HfTiAl (P63/mmc) by r²SCAN, harmonic => frequency of the lowest-lying optic mode at the Brillouin-zone centre (r²SCAN, imaginary taken as negative) 109 cm⁻¹, highest optical phonon frequency at the Gamma point calculated with r2SCAN without LO/TO splitting 346 cm⁻¹, lowest cell-doubling phonon frequency (r2SCAN, negative if imaginary) 60 cm⁻¹, largest imaginary phonon frequency (r2SCAN, given as negative, 0 if none) 0 cm⁻¹, highest r2SCAN phonon frequency 355 cm⁻¹, mean phonon wavenumber at the r²SCAN level 201 cm⁻¹
CeHf7O16 (No. 225) by r²SCAN, harmonic => frequency of the lowest-lying optic mode at the Brillouin-zone centre (r²SCAN, imaginary taken as negative) -235 cm⁻¹, highest optical phonon frequency at the Gamma point calculated with r2SCAN without LO/TO splitting 698 cm⁻¹, lowest cell-doubling phonon frequency (r2SCAN, negative if imaginary) -123 cm⁻¹, largest imaginary phonon frequency (r2SCAN, given as negative, 0 if none) -235 cm⁻¹, highest r2SCAN phonon frequency 698 cm⁻¹
HfTaN2 (Pbcm) by r²SCAN, harmonic => frequency of the lowest-lying optic mode at the Brillouin-zone centre (r²SCAN, imaginary taken as negative) 113 cm⁻¹, highest optical phonon frequency at the Gamma point calculated with r2SCAN without LO/TO splitting 657 cm⁻¹, lowest cell-doubling phonon frequency (r2SCAN, negative if imaginary) 76 cm⁻¹, largest imaginary phonon frequency (r2SCAN, given as negative, 0 if none) 0 cm⁻¹, highest r2SCAN phonon frequency 659 cm⁻¹, mean phonon wavenumber at the r²SCAN level 351 cm⁻¹
LaTiSbO6 (No. 149) by r²SCAN, harmonic => frequency of the lowest-lying optic mode at the Brillouin-zone centre (r²SCAN, imaginary taken as negative) 109 cm⁻¹, highest optical phonon frequency at the Gamma point calculated with r2SCAN without LO/TO splitting 680 cm⁻¹, lowest cell-doubling phonon frequency (r2SCAN, negative if imaginary) 15 cm⁻¹, largest imaginary phonon frequency (r2SCAN, given as negative, 0 if none) 0 cm⁻¹, highest r2SCAN phonon frequency 714 cm⁻¹, mean phonon wavenumber at the r²SCAN level 363 cm⁻¹
Sr3Lu4O9 (No. 146) by r²SCAN, harmonic => frequency of the lowest-lying optic mode at the Brillouin-zone centre (r²SCAN, imaginary taken as negative) 76 cm⁻¹, highest optical phonon frequency at the Gamma point calculated with r2SCAN without LO/TO splitting 674 cm⁻¹, lowest cell-doubling phonon frequency (r2SCAN, negative if imaginary) 43 cm⁻¹, largest imaginary phonon frequency (r2SCAN, given as negative, 0 if none) 0 cm⁻¹, highest r2SCAN phonon frequency 676 cm⁻¹, mean phonon wavenumber at the r²SCAN level 273 cm⁻¹
NbGaSi (No. 63) by r²SCAN, harmonic => frequency of the lowest-lying optic mode at the Brillouin-zone centre (r²SCAN, imaginary taken as negative) 117 cm⁻¹, highest optical phonon frequency at the Gamma point calculated with r2SCAN without LO/TO splitting 447 cm⁻¹, lowest cell-doubling phonon frequency (r2SCAN, negative if imaginary) 79 cm⁻¹, largest imaginary phonon frequency (r2SCAN, given as negative, 0 if none) 0 cm⁻¹, highest r2SCAN phonon frequency 459 cm⁻¹, mean phonon wavenumber at the r²SCAN level 231 cm⁻¹
YCuSb2 (No. 129) by r²SCAN, harmonic => frequency of the lowest-lying optic mode at the Brillouin-zone centre (r²SCAN, imaginary taken as negative) 31 cm⁻¹, highest optical phonon frequency at the Gamma point calculated with r2SCAN without LO/TO splitting 174 cm⁻¹, lowest cell-doubling phonon frequency (r2SCAN, negative if imaginary) 17 cm⁻¹, largest imaginary phonon frequency (r2SCAN, given as negative, 0 if none) 0 cm⁻¹, highest r2SCAN phonon frequency 180 cm⁻¹, mean phonon wavenumber at the r²SCAN level 116 cm⁻¹
Lu2UO6 (Immm) by r²SCAN, harmonic => frequency of the lowest-lying optic mode at the Brillouin-zone centre (r²SCAN, imaginary taken as negative) 102 cm⁻¹, highest optical phonon frequency at the Gamma point calculated with r2SCAN without LO/TO splitting 657 cm⁻¹, lowest cell-doubling phonon frequency (r2SCAN, negative if imaginary) 70 cm⁻¹, largest imaginary phonon frequency (r2SCAN, given as negative, 0 if none) 0 cm⁻¹, highest r2SCAN phonon frequency 676 cm⁻¹, mean phonon wavenumber at the r²SCAN level 328 cm⁻¹
ScPt2Al (Fm-3m) by r²SCAN, harmonic => frequency of the lowest-lying optic mode at the Brillouin-zone centre (r²SCAN, imaginary taken as negative) 61 cm⁻¹, highest optical phonon frequency at the Gamma point calculated with r2SCAN without LO/TO splitting 281 cm⁻¹, lowest cell-doubling phonon frequency (r2SCAN, negative if imaginary) -39 cm⁻¹, largest imaginary phonon frequency (r2SCAN, given as negative, 0 if none) -43 cm⁻¹, highest r2SCAN phonon frequency 326 cm⁻¹
CrSn7O16 (No. 148) by harmonic phonons (r²SCAN, with PBEsol+U's Born charges) => frequency of the lowest-lying optic mode at the Brillouin-zone centre (r²SCAN, imaginary taken as negative) 86 cm⁻¹, highest optical phonon frequency at the Gamma point calculated with r2SCAN without LO/TO splitting 689 cm⁻¹, lowest cell-doubling phonon frequency (r2SCAN, negative if imaginary) 78 cm⁻¹, largest imaginary phonon frequency (r2SCAN, given as negative, 0 if none) 0 cm⁻¹, highest r2SCAN phonon frequency 702 cm⁻¹, mean phonon wavenumber at the r²SCAN level 382 cm⁻¹
Sn5Se7 (C2/m) by r²SCAN+rVV10, harmonic => frequency of the lowest-lying optic mode at the Brillouin-zone centre (r²SCAN, imaginary taken as negative) 29 cm⁻¹, highest optical phonon frequency at the Gamma point calculated with r2SCAN without LO/TO splitting 194 cm⁻¹, lowest cell-doubling phonon frequency (r2SCAN, negative if imaginary) 17 cm⁻¹, largest imaginary phonon frequency (r2SCAN, given as negative, 0 if none) 0 cm⁻¹, highest r2SCAN phonon frequency 203 cm⁻¹, mean phonon wavenumber at the r²SCAN level 112 cm⁻¹
Sm2RhGe3 (No. 69) by r²SCAN, harmonic => frequency of the lowest-lying optic mode at the Brillouin-zone centre (r²SCAN, imaginary taken as negative) -28 cm⁻¹, highest optical phonon frequency at the Gamma point calculated with r2SCAN without LO/TO splitting 271 cm⁻¹, lowest cell-doubling phonon frequency (r2SCAN, negative if imaginary) -29 cm⁻¹, largest imaginary phonon frequency (r2SCAN, given as negative, 0 if none) -29 cm⁻¹, highest r2SCAN phonon frequency 273 cm⁻¹
Hf8C2O (No. 12) by r²SCAN, harmonic => frequency of the lowest-lying optic mode at the Brillouin-zone centre (r²SCAN, imaginary taken as negative) 27 cm⁻¹, highest optical phonon frequency at the Gamma point calculated with r2SCAN without LO/TO splitting 630 cm⁻¹, lowest cell-doubling phonon frequency (r2SCAN, negative if imaginary) 55 cm⁻¹, largest imaginary phonon frequency (r2SCAN, given as negative, 0 if none) 0 cm⁻¹, highest r2SCAN phonon frequency 632 cm⁻¹, mean phonon wavenumber at the r²SCAN level 233 cm⁻¹
MgSi2B2O8 (P-1) by r²SCAN+rVV10, harmonic => frequency of the lowest-lying optic mode at the Brillouin-zone centre (r²SCAN, imaginary taken as negative) 174 cm⁻¹, highest optical phonon frequency at the Gamma point calculated with r2SCAN without LO/TO splitting 1298 cm⁻¹, lowest cell-doubling phonon frequency (r2SCAN, negative if imaginary) 78 cm⁻¹, largest imaginary phonon frequency (r2SCAN, given as negative, 0 if none) 0 cm⁻¹, highest r2SCAN phonon frequency 1353 cm⁻¹, mean phonon wavenumber at the r²SCAN level 590 cm⁻¹
LuCuO2 (No. 166) by r²SCAN, harmonic => frequency of the lowest-lying optic mode at the Brillouin-zone centre (r²SCAN, imaginary taken as negative) 113 cm⁻¹, highest optical phonon frequency at the Gamma point calculated with r2SCAN without LO/TO splitting 691 cm⁻¹, lowest cell-doubling phonon frequency (r2SCAN, negative if imaginary) 29 cm⁻¹, largest imaginary phonon frequency (r2SCAN, given as negative, 0 if none) 0 cm⁻¹, highest r2SCAN phonon frequency 742 cm⁻¹, mean phonon wavenumber at the r²SCAN level 297 cm⁻¹
ScRhO3 (Pnma) by r²SCAN, harmonic => frequency of the lowest-lying optic mode at the Brillouin-zone centre (r²SCAN, imaginary taken as negative) -91 cm⁻¹, highest optical phonon frequency at the Gamma point calculated with r2SCAN without LO/TO splitting 667 cm⁻¹, lowest cell-doubling phonon frequency (r2SCAN, negative if imaginary) -140 cm⁻¹, largest imaginary phonon frequency (r2SCAN, given as negative, 0 if none) -140 cm⁻¹, highest r2SCAN phonon frequency 733 cm⁻¹
KTlGeTe5 (No. 140) by r²SCAN, harmonic => frequency of the lowest-lying optic mode at the Brillouin-zone centre (r²SCAN, imaginary taken as negative) -18 cm⁻¹, highest optical phonon frequency at the Gamma point calculated with r2SCAN without LO/TO splitting 215 cm⁻¹, lowest cell-doubling phonon frequency (r2SCAN, negative if imaginary) -16 cm⁻¹, largest imaginary phonon frequency (r2SCAN, given as negative, 0 if none) -18 cm⁻¹, highest r2SCAN phonon frequency 221 cm⁻¹
Sc8SnSi7O28 (No. 8) by r²SCAN, harmonic => frequency of the lowest-lying optic mode at the Brillouin-zone centre (r²SCAN, imaginary taken as negative) -53 cm⁻¹, highest optical phonon frequency at the Gamma point calculated with r2SCAN without LO/TO splitting 1184 cm⁻¹, lowest cell-doubling phonon frequency (r2SCAN, negative if imaginary) -56 cm⁻¹, largest imaginary phonon frequency (r2SCAN, given as negative, 0 if none) -56 cm⁻¹, highest r2SCAN phonon frequency 1212 cm⁻¹
Zr3BiO (Cmcm) by r²SCAN, harmonic => frequency of the lowest-lying optic mode at the Brillouin-zone centre (r²SCAN, imaginary taken as negative) 59 cm⁻¹, highest optical phonon frequency at the Gamma point calculated with r2SCAN without LO/TO splitting 407 cm⁻¹, lowest cell-doubling phonon frequency (r2SCAN, negative if imaginary) 31 cm⁻¹, largest imaginary phonon frequency (r2SCAN, given as negative, 0 if none) 0 cm⁻¹, highest r2SCAN phonon frequency 408 cm⁻¹, mean phonon wavenumber at the r²SCAN level 170 cm⁻¹
Mn5Al (P-3m1) by r²SCAN, harmonic => frequency of the lowest-lying optic mode at the Brillouin-zone centre (r²SCAN, imaginary taken as negative) 72 cm⁻¹, highest optical phonon frequency at the Gamma point calculated with r2SCAN without LO/TO splitting 327 cm⁻¹, lowest cell-doubling phonon frequency (r2SCAN, negative if imaginary) 35 cm⁻¹, largest imaginary phonon frequency (r2SCAN, given as negative, 0 if none) 0 cm⁻¹, highest r2SCAN phonon frequency 336 cm⁻¹, mean phonon wavenumber at the r²SCAN level 179 cm⁻¹
K2AsH (No. 63) by r²SCAN, harmonic => frequency of the lowest-lying optic mode at the Brillouin-zone centre (r²SCAN, imaginary taken as negative) 71 cm⁻¹, highest optical phonon frequency at the Gamma point calculated with r2SCAN without LO/TO splitting 2007 cm⁻¹, lowest cell-doubling phonon frequency (r2SCAN, negative if imaginary) 34 cm⁻¹, largest imaginary phonon frequency (r2SCAN, given as negative, 0 if none) 0 cm⁻¹, highest r2SCAN phonon frequency 2023 cm⁻¹, mean phonon wavenumber at the r²SCAN level 302 cm⁻¹
LaSi (No. 63) by r²SCAN, harmonic => frequency of the lowest-lying optic mode at the Brillouin-zone centre (r²SCAN, imaginary taken as negative) 85 cm⁻¹, highest optical phonon frequency at the Gamma point calculated with r2SCAN without LO/TO splitting 315 cm⁻¹, lowest cell-doubling phonon frequency (r2SCAN, negative if imaginary) 55 cm⁻¹, largest imaginary phonon frequency (r2SCAN, given as negative, 0 if none) 0 cm⁻¹, highest r2SCAN phonon frequency 316 cm⁻¹, mean phonon wavenumber at the r²SCAN level 166 cm⁻¹
DyPdCd2 (No. 63) by r²SCAN, harmonic => frequency of the lowest-lying optic mode at the Brillouin-zone centre (r²SCAN, imaginary taken as negative) 64 cm⁻¹, highest optical phonon frequency at the Gamma point calculated with r2SCAN without LO/TO splitting 163 cm⁻¹, lowest cell-doubling phonon frequency (r2SCAN, negative if imaginary) 37 cm⁻¹, largest imaginary phonon frequency (r2SCAN, given as negative, 0 if none) 0 cm⁻¹, highest r2SCAN phonon frequency 164 cm⁻¹, mean phonon wavenumber at the r²SCAN level 102 cm⁻¹
BaYFe2O5 (Pmma) by r²SCAN, harmonic => frequency of the lowest-lying optic mode at the Brillouin-zone centre (r²SCAN, imaginary taken as negative) -52 cm⁻¹, highest optical phonon frequency at the Gamma point calculated with r2SCAN without LO/TO splitting 585 cm⁻¹, lowest cell-doubling phonon frequency (r2SCAN, negative if imaginary) 36 cm⁻¹, largest imaginary phonon frequency (r2SCAN, given as negative, 0 if none) -52 cm⁻¹, highest r2SCAN phonon frequency 633 cm⁻¹
Hg2CdTe2Se (No. 36) by r²SCAN+rVV10, harmonic => frequency of the lowest-lying optic mode at the Brillouin-zone centre (r²SCAN, imaginary taken as negative) 17 cm⁻¹, highest optical phonon frequency at the Gamma point calculated with r2SCAN without LO/TO splitting 186 cm⁻¹, lowest cell-doubling phonon frequency (r2SCAN, negative if imaginary) 14 cm⁻¹, largest imaginary phonon frequency (r2SCAN, given as negative, 0 if none) 0 cm⁻¹, highest r2SCAN phonon frequency 186 cm⁻¹, mean phonon wavenumber at the r²SCAN level 95 cm⁻¹
In17Al18BP36 (No. 6), element: B by r²SCAN, harmonic => frequency of the lowest-lying optic mode at the Brillouin-zone centre (r²SCAN, imaginary taken as negative) 59 cm⁻¹, highest optical phonon frequency at the Gamma point calculated with r2SCAN without LO/TO splitting 545 cm⁻¹, lowest cell-doubling phonon frequency (r2SCAN, negative if imaginary) 60 cm⁻¹, highest r2SCAN phonon frequency 546 cm⁻¹, mean phonon wavenumber at the r²SCAN level 262 cm⁻¹, ratio of the frequencies just above and just below the lowest phonon gap in r2SCAN (1 for a gapless spectrum) 1.03
AgAsO3 (No. 148) by r²SCAN, harmonic => frequency of the lowest-lying optic mode at the Brillouin-zone centre (r²SCAN, imaginary taken as negative) 79 cm⁻¹, highest optical phonon frequency at the Gamma point calculated with r2SCAN without LO/TO splitting 725 cm⁻¹, lowest cell-doubling phonon frequency (r2SCAN, negative if imaginary) 28 cm⁻¹, largest imaginary phonon frequency (r2SCAN, given as negative, 0 if none) 0 cm⁻¹, highest r2SCAN phonon frequency 739 cm⁻¹, mean phonon wavenumber at the r²SCAN level 371 cm⁻¹
ScZr3N (No. 221) by r²SCAN, harmonic => frequency of the lowest-lying optic mode at the Brillouin-zone centre (r²SCAN, imaginary taken as negative) 132 cm⁻¹, highest optical phonon frequency at the Gamma point calculated with r2SCAN without LO/TO splitting 466 cm⁻¹, lowest cell-doubling phonon frequency (r2SCAN, negative if imaginary) -31 cm⁻¹, largest imaginary phonon frequency (r2SCAN, given as negative, 0 if none) -31 cm⁻¹, highest r2SCAN phonon frequency 483 cm⁻¹
Tl2SeS (Fmmm) by r²SCAN+rVV10, harmonic => frequency of the lowest-lying optic mode at the Brillouin-zone centre (r²SCAN, imaginary taken as negative) 13 cm⁻¹, highest optical phonon frequency at the Gamma point calculated with r2SCAN without LO/TO splitting 283 cm⁻¹, lowest cell-doubling phonon frequency (r2SCAN, negative if imaginary) 9 cm⁻¹, largest imaginary phonon frequency (r2SCAN, given as negative, 0 if none) 0 cm⁻¹, highest r2SCAN phonon frequency 283 cm⁻¹, mean phonon wavenumber at the r²SCAN level 107 cm⁻¹
wurtzite AlN (No. 186) by r²SCAN, harmonic => frequency of the lowest-lying optic mode at the Brillouin-zone centre (r²SCAN, imaginary taken as negative) 250 cm⁻¹, highest optical phonon frequency at the Gamma point calculated with r2SCAN without LO/TO splitting 740 cm⁻¹, lowest cell-doubling phonon frequency (r2SCAN, negative if imaginary) 181 cm⁻¹, largest imaginary phonon frequency (r2SCAN, given as negative, 0 if none) 0 cm⁻¹, highest r2SCAN phonon frequency 924 cm⁻¹, mean phonon wavenumber at the r²SCAN level 532 cm⁻¹; vs lab value: AlN (F-43m): highest zone-centre phonon 646 cm⁻¹ (film, infrared spectroscopic ellipsometry)
LaNi3Cu2 (No. 191) by r²SCAN, harmonic => frequency of the lowest-lying optic mode at the Brillouin-zone centre (r²SCAN, imaginary taken as negative) 51 cm⁻¹, highest optical phonon frequency at the Gamma point calculated with r2SCAN without LO/TO splitting 291 cm⁻¹, lowest cell-doubling phonon frequency (r2SCAN, negative if imaginary) 37 cm⁻¹, largest imaginary phonon frequency (r2SCAN, given as negative, 0 if none) 0 cm⁻¹, highest r2SCAN phonon frequency 292 cm⁻¹, mean phonon wavenumber at the r²SCAN level 162 cm⁻¹
Cs8In2O7 (No. 14) by r²SCAN, harmonic => frequency of the lowest-lying optic mode at the Brillouin-zone centre (r²SCAN, imaginary taken as negative) 19 cm⁻¹, highest optical phonon frequency at the Gamma point calculated with r2SCAN without LO/TO splitting 582 cm⁻¹, lowest cell-doubling phonon frequency (r2SCAN, negative if imaginary) 11 cm⁻¹, largest imaginary phonon frequency (r2SCAN, given as negative, 0 if none) 0 cm⁻¹, highest r2SCAN phonon frequency 583 cm⁻¹, mean phonon wavenumber at the r²SCAN level 165 cm⁻¹